revPBE0 run on ferroelectric NaNO2 finished: calculated band gap = 5.33 eV; vs experiment: optical gap = 3.14 eV (293.15 K, optical absorption edge)
DFT-HSE06 run on tetragonal RbK3S2 (P-4m2) finished: calculated band gap = 3.12 eV
BEEF-vdW run on SrCaIr4Ge4 (Cmmm), +0.5% biaxial strain in the (001) plane finished: calculated band gap = 0.00 eV
HISS run on tetragonal ScZrZn (P4/nmm) finished: calculated band gap = 0.00 eV
LAK run on Mg2STe (R3m) finished: calculated band gap = 2.23 eV
DFT-PBEsol run on AlVO4 (F-43m), at 6 GPa finished: calculated band gap = 3.56 eV
r2SCANh run on monoclinic MgGaTlSe2Te2 (C2), +3% shear deformation between [001] and [010] finished: calculated band gap = 1.30 eV
HISS run on trigonal Sr3NbSn2O9 (P-3m1), using the Ba3NbSn2O9 cell parameters finished: calculated band gap = 0.00 eV
HSEsol run on cubic NiGe (P2_13) finished: calculated band gap = 0.00 eV
DFT-HSE06 run on cubic Mo3W (Pm-3n) finished: calculated band gap = 0.00 eV
HISS run on orthorhombic Na4Au2PSb (Amm2) finished: calculated band gap = 0.86 eV
DFT-HSE06 run on hexagonal Ni3Sn, +2.4% [1-100] uniaxial strain finished: calculated band gap = 0.00 eV; vs experiment: unstrained Ni3Sn (P63/mmc): band gap = 0 eV (a metal, no gap)
DFT-PBEsol run on Hg3ZnSe2Te2 (R3m) finished: calculated band gap = 0.00 eV
DFT-PBEsol run on tetragonal Sc2Ag4Cu2B (I4/mmm), using the Sc2Rh4Cu2B cell parameters finished: calculated band gap = 0.00 eV
vdW-DF-cx run on InB3P3Sb (R3m) finished: calculated band gap = 0.00 eV
DFT-HSE06 run on rhombohedral In2Al3N3P2 (R3m) finished: calculated band gap = 0.00 eV